1. In3Al3NP5 (No. 156): GFN1-xTB (tight binding) (remark: without LO-TO splitting) ω_max(Γ) 437 cm-1
2. Pb5SnTe6 (No. 12), +2.25% biaxial (100) strain at constant perpendicular cell length: GFN1-xTB (tight binding) (remark: without LO-TO splitting) ω_max(Γ) 159 cm-1
3. CdAl2Se4 (No. 66): GGA-PBEsol (remark: without LO-TO splitting) ω_max(Γ) 412 cm-1
4. CrCuTe4 (No. 10), +3% (100) biaxial strain: r²SCAN (remark: without LO-TO splitting) ω_max(Γ) 221 cm-1
5. CdZnSn2Sb4 (No. 82), at a pressure of 4.5 GPa: r²SCAN (remark: without LO-TO splitting) ω_max(Γ) 216 cm-1
6. NaLiCdO2 (No. 156), +3% biaxial (11-20) strain at constant perpendicular cell length: GGA-PBEsol (remark: without LO-TO splitting) ω_max(Γ) 478 cm-1
7. ordered Rb2S0.5Se0.5 (No. 123): DFT-LDA (remark: without LO-TO splitting) ω_max(Γ) 168 cm-1
8. Pd5Ag3 (No. 65), uniaxially strained by +0.8% along [010]: GGA-PBEsol (remark: without LO-TO splitting) ω_max(Γ) 212 cm-1
9. Ta2FeCoNi4 (No. 65): r²SCAN (remark: without LO-TO splitting) ω_max(Γ) 273 cm-1
10. HgZn7S7Se (No. 156): GGA-PBEsol (remark: without LO-TO splitting) ω_max(Γ) 336 cm-1
11. Na2InGaTe4 (No. 121): GGA-PBEsol (remark: without LO-TO splitting) ω_max(Γ) 221 cm-1
12. B2 TiRu, shear strain of +6.75% between the [001] and [110] directions: r²SCAN (remark: without LO-TO splitting) ω_max(Γ) 248 cm-1
13. BaTiN2 (No. 129): PET-OMAD-S (machine-learned potential) (remark: without LO-TO splitting) ω_max(Γ) 762 cm-1
14. VWRhPt (No. 47): HSE (remark: without LO-TO splitting) ω_max(Γ) 245 cm-1
15. n = 3 Ruddlesden–Popper Sr4Ti3O10, +0.5% (001) biaxial strain: r²SCAN (remark: without LO-TO splitting) ω_max(Γ) 743 cm-1
16. Hf6NiGe2 (No. 189): PET-OMAD-S (machine-learned potential) (remark: without LO-TO splitting) ω_max(Γ) 226 cm-1
17. Zr3C2 (No. 164), -0.75% (11-20) biaxial strain: PET-MAD-S 1.6 (machine-learned potential) (remark: without LO-TO splitting) ω_max(Γ) 573 cm-1
18. LiScAuIn (No. 216): GGA-PBEsol (remark: without LO-TO splitting) ω_max(Γ) 347 cm-1
19. AlGa3P2Sb2 (No. 5): GGA-PBEsol (remark: without LO-TO splitting) ω_max(Γ) 420 cm-1
20. GaAlBi2 (R3m): SevenNet-l3i5 (machine-learned potential) (remark: without LO-TO splitting) ω_max(Γ) 193 cm-1
21. LaAu4In (F-43m): GGA-PBEsol (remark: without LO-TO splitting) ω_max(Γ) 197 cm-1
22. ordered Ta0.5Nb0.5N (No. 25): GGA-PBEsol (remark: without LO-TO splitting) ω_max(Γ) 588 cm-1
23. AgInGa4S4Se4 (No. 111): GGA-PBEsol (remark: without LO-TO splitting) ω_max(Γ) 337 cm-1
24. Mg2SeTe (R3m), -1.2% biaxial strain in the (0001) plane: GGA-PBEsol (remark: without LO-TO splitting) ω_max(Γ) 302 cm-1
25. Mo2RhCo (No. 47): HSE (remark: without LO-TO splitting) ω_max(Γ) 255 cm-1
26. MoP (P-6m2): HSE03 (remark: without LO-TO splitting) ω_max(Γ) 419 cm-1; vs measured: highest zone-centre phonon = 409 cm⁻¹ (single crystal, Raman at room temperature)
27. TaSbV2O10 (No. 38): r²SCAN (remark: without LO-TO splitting) ω_max(Γ) 1002 cm-1
28. La3TaO7 (No. 20): r²SCAN (remark: without LO-TO splitting) ω_max(Γ) 815 cm-1
29. Au2Ga2Se3S (No. 6): r2SCAN+D3(BJ) (remark: without LO-TO splitting) ω_max(Γ) 363 cm-1
30. CuHg2AlSe4 (No. 82): GGA-PBEsol (remark: without LO-TO splitting) ω_max(Γ) 346 cm-1
31. CaN2Cl2 (No. 12), +2.4% biaxial (001) strain at constant perpendicular cell length: HSE06+D3 (remark: without LO-TO splitting) ω_max(Γ) 2552 cm-1
32. ordered Sr0.5Ca0.5O (No. 166): GGA-PBEsol (remark: without LO-TO splitting) ω_max(Γ) 447 cm-1